Calculated properties

According to HSE, K2CdSnS4 [C2] (-0.8% uniaxial strain along [010]) has a calculated minimum direct band gap of 2.954 eV.

At the HSE level, velikite (Cu₂HgSnS₄) (+1.5% biaxial strain in the (001) plane, other dimensions held) shows a calculated minimum direct band gap of 0.735 eV, a strain energy of 4.429 meV per atom and a half-trace of the in-plane stress tensor (compression negative) of 2.149 GPa. Experiment gives unstrained Cu2HgSnS4 (I-42m) a band gap of 0.83 eV (powder, UV/Vis/NIR diffuse reflectance).

At the revM11 level, CsRbZnSe [F4̄3m, no. 216] (on the lattice of CsRbZnTe) shows a calculated minimum direct band gap of 6.775 eV.

According to LDA, BSe [R3̄m, no. 166] (at 1 GPa) has a calculated minimum direct band gap of 2.805 eV.

At the HSE level, HfRuIrAl [F-43m] (-1% uniaxial strain along [111]) shows a calculated minimum direct band gap of 0.577 eV, a strain energy of 1.767 meV per atom and a stress along the uniaxial loading direction (positive for tension) of -3.720 GPa.

At the HSE level, KLaTe₂ [R3m, no. 160] shows a calculated minimum direct band gap of 2.877 eV.

According to SCAN+rVV10, Zn₂PbSeS₃ [Cm, no. 8] has a calculated minimum direct band gap of 0.540 eV.

At the HSE level, Cs2KAsF6 [Fm-3m] shows a calculated minimum direct band gap of 6.008 eV.

At the LDA level, CsClF [I4/mmm, no. 139] shows a calculated minimum direct band gap of 3.265 eV.

At the rVV10 level, HgI2 [Cmc21] shows a calculated minimum direct band gap of 1.624 eV. When HgI2 (P42/nmc) is measured, the band gap is 2.13 eV.

According to HSE, FrBrCl [C2/m] (at 1 GPa) has a calculated minimum direct band gap of 3.278 eV.

According to evGW0@r2SCAN, AgInTe₂ [I4̄2d, no. 122] (-2.4% biaxial strain in the (100) plane, other dimensions held) has a calculated minimum direct band gap of 1.026 eV. In experiments on unstrained AgInTe2 (I-42d), the smallest direct gap is 1.12 eV (300 K, absorption).

According to GGA-PBEsol, Pb₃Hg₃SeTe₅ [Pmm2, no. 25] (on the lattice of Cd3Hg3SeTe5) has a calculated minimum direct band gap of 0.568 eV.

According to HSE, Ga₃AlAs₂Sb₂ [P3m1, no. 156] has a calculated minimum direct band gap of 0.225 eV.

At the HSE level, C40 CrSi2 [P6222] shows a calculated minimum direct band gap of 1.633 eV. In experiments on it, the smallest direct gap is 0.67 eV (optical absorption).

At the HSE level, Sc₃AlN₄ [Cmmm, no. 65] shows a calculated minimum direct band gap of 1.314 eV.

At the DD-r2SCANH level, Zn₃In₂O₆ [R3m, no. 160] shows a calculated minimum direct band gap of 3.041 eV. In the lab, Zn3In2O6 (lamellar, wurtzite-type ZnO slabs interspersed with InO3 lamella, R-3m) shows a band gap of 2.6 eV.

At the LDA level, K₃Sc₃Se₂STe₃ [Cm, no. 8] (+1.6% uniaxial strain along [100]) shows a calculated minimum direct band gap of 1.228 eV.

At the rSCAN level, In3AlO6 [P-6m2] (-0.8% uniaxial strain along [11-20]) shows a calculated minimum direct band gap of 2.231 eV.

According to B3PW91, tetragonal LiInO₂ has a calculated minimum direct band gap of 4.317 eV.

At the HSE level, SnGe₃O₈ [Cmmm, no. 65] shows a calculated minimum direct band gap of 3.221 eV.

At the r2SCAN0 level, Ba3Ga2O6 [I4/mmm] shows a calculated minimum direct band gap of 3.940 eV.

According to GGA-PBEsol, Pb₆S₅Te [C2/m, no. 12] has a calculated minimum direct band gap of 0.239 eV.

At the B3LYP+SOC level, Cs₂KNaOI₂ [Immm, no. 71] (-1.2% biaxial strain in the (001) plane) shows a calculated minimum direct band gap of 3.194 eV.

According to HSE, TiS₂ [I4/m, no. 87] has a calculated minimum direct band gap of 1.106 eV.

At the r2SCAN+D3(BJ)-ATM level, Au2HgSiS3Se [Cm] (remark: doubtful: it relaxed to a cell whose proportions differ from the given one's by over 8%) shows a calculated minimum direct band gap of 0.564 eV.

At the HSE level, Na2SiSeO6 [R3] shows a calculated minimum direct band gap of 5.308 eV.

At the mBEEF level, BeZnTe₂ [R3m, no. 160] shows a calculated minimum direct band gap of 2.447 eV.

At the LDA level, CuAlS2 [P63/mmc] shows a calculated minimum direct band gap of 1.527 eV. Experiment gives CuAlS2 (chalcopyrite, I-42d) a band gap of 3.5 eV (direct).

At the HSE level, AuAlS₂ [C2/c, no. 15] (+1.5% biaxial strain in the (001) plane) shows a calculated minimum direct band gap of 2.080 eV.

At the BEEF-vdW level, SnGe₅Se₅Te [P3m1, no. 156] (at 1.5 GPa) shows a calculated minimum direct band gap of 0.596 eV.

According to LDA, K2TlInI4 [P2/m] has a calculated minimum direct band gap of 2.450 eV.